DFT results

Formula	Symmetry	Case	experimental value	Method	Remark	Result
PtCuGa	F-43m	-	-	DFT (PBE)	-	volume per atom 16 Å3/atom
Mo2SSe3	Imm2	+2% biaxial strain in the (010) plane	-	hybrid DFT (HSE06)	-	calculated band gap E_g 0.8 eV
W2S3Se	Pm	-	-	vdW-DF2	-	calculated min. direct gap 1.463 eV
Ti2SiGeO8	Imm2	-3% biaxial strain in the (001) plane	-	DFT (r2SCAN)	-	volume per atom 9 Å3/atom
CdZnS2	P3m1	(0001) in-plane biaxial strain of -2.4%	-	DFT (PBE)	-	strain energy 9.551 meV per atom; mean in-plane stress σ_∥ (positive = tensile) -2.719 GPa
rock-salt TaC	Fm-3m	-	-	DFT (LDA)	without LO-TO splitting	maximum zone-center phonon frequency (no LO-TO splitting) 574 cm-1
Mo	Im-3m	-	volume 15.58 Å³/atom (diffraction)	DFT (LDA)	-	volume per atom 15 Å3/atom
Co2Ni3CuAl6	Cm	-4.5% [001] uniaxial strain	-	r2SCAN+rVV10	-	calculated band gap E_g 0.0 eV
BaZnO2	P3_121	-	-	DFT (PBE)	-	calculated min. direct gap 2.274 eV
CaCdNi4O8	F-43m	-	-	revPBE	-	DOS within ~0.4 eV of E_F 0.504 states/eV per atom; spin polarization near the Fermi level 79.65 %; largest single-site spin moment (m_max) 0.739 Bohr magnetons
wurtzite InAs	-	-	InAs (F-43m): bulk modulus 57.94 GPa	AM05	-	bulk modulus 54 GPa
Co4B3	C2/c	-	-	PET-OMat-S (machine-learned potential)	without LO-TO splitting	maximum zone-center phonon frequency (no LO-TO splitting) 720 cm-1
TiTa2NbO8	Cmm2	-	-	DFT (PBE)	-	volume per atom 12 Å3/atom
PtPdGe2	Pmc2_1	-	-	PET-OMAD-S (machine-learned potential)	-	formation energy per atom -0.5 eV/atom
Ge2Si3O10	C2	-	-	DFT (r2SCAN)	-	m_e* 0.67 m_0
Si3Ge5	Cm	(001) in-plane biaxial strain of +0.5%	-	DFT (r2SCAN)	-	strain energy 0.506 meV per atom; mean in-plane stress σ_∥ (positive = tensile) 0.867 GPa
CdHgZnS3	Imm2	on the lattice of CdHgZnSe3	-	DFT (PBEsol)	-	calculated min. direct gap 0.308 eV
BaCaMg2O4	P4/mmm	-	-	MACE-MPA-0 (machine-learned potential)	without LO-TO splitting	maximum zone-center phonon frequency (no LO-TO splitting) 523 cm-1
HgBr	I4/mmm	+1.6% strain along [100], no Poisson relaxation	-	r2SCAN+D3(BJ)	-	calculated min. direct gap 2.902 eV
Pd6GeSi2	P-62m	+0.5% [11-20] uniaxial strain	-	DFT (PBEsol)	-	DOS within ~0.2 eV of E_F 0.224 states/eV per atom; strain energy 0.113 meV per atom; uniaxial stress (tension positive) 0.512 GPa
alpha-Zr	P6_3/mmc	(0001) in-plane biaxial strain of -3.6%	-	DFT (r2SCAN)	-	minimum optical phonon frequency ω_min at the Γ point (imaginary modes negative) 77.99 cm-1
NbZr2O6	P-3m1	-	-	MACE-MPA-0 (machine-learned potential)	-	C44 148.6 GPa; VRH Poisson's ratio 0.344; longitudinal acoustic velocity (polycrystalline average) 7.689 km/s; transverse sound velocity v_t of the polycrystalline aggregate 3.749 km/s; Debye temperature Θ_D from the average sound velocity 561.8 K
Ti3MoS7Se	P3m1	+1.2% [11-20] uniaxial strain	-	PBE+D3(BJ)	-	volume per atom 18 Å3/atom
HfZr3O8	P-42m	-	-	MACE-MPA-0 (machine-learned potential)	-	minimum optical phonon frequency ω_min at the Γ point (imaginary modes negative) 32.38 cm-1
CdPbSSe	R3m	(11-20) in-plane biaxial strain of +1%	-	DFT (PBEsol)	-	a-axis lattice constant 4.096 angstrom; lattice parameter c 20.12 angstrom; crystal density 7.412 g/cm³; average nearest-neighbor distance 2.811 angstrom; shortest Pb nearest-neighbour distance 2.967 angstrom; distance from Pb to its farthest first-shell neighbor 3.021 angstrom
CoCl2	-	2D form, uniaxially strained in-plane by +2%, normal to a shortest lattice vector, remaining dimensions unchanged	-	MACE-MPA-0 (machine-learned potential)	without LO-TO splitting	maximum zone-center phonon frequency (no LO-TO splitting) 217 cm-1
CsLiPb2Br6	P4/mmm	-	-	DFT (r2SCAN)	-	calculated min. direct gap 1.982 eV
FeCoPt2	I-4m2	in the unit cell of FeCoNi2	-	DFT (PBEsol)	-	total magnetic moment per atom 1.0 μB/atom
Ba2ZrTiO6	P4/mmm	ε_biax = +2.4% in the (001) plane, all other strains zero	-	hybrid DFT (HSE06)	-	calculated min. direct gap 3.723 eV
B2AsSb	P-4m2	(001) in-plane biaxial strain of +2%	-	DFT (PBE)	without LO-TO splitting	maximum zone-center phonon frequency (no LO-TO splitting) 635 cm-1
H4PF	P6_3mc	-	-	DFT (PBE)	doubtful	m_h* (harmonic average over directions) 5.466 m_0
Hg2GeSe4	I-4	-	optical gap 1.17 eV (at an unstated temperature, by diffuse reflectance)	DFT (PBEsol)	-	calculated min. direct gap 0.316 eV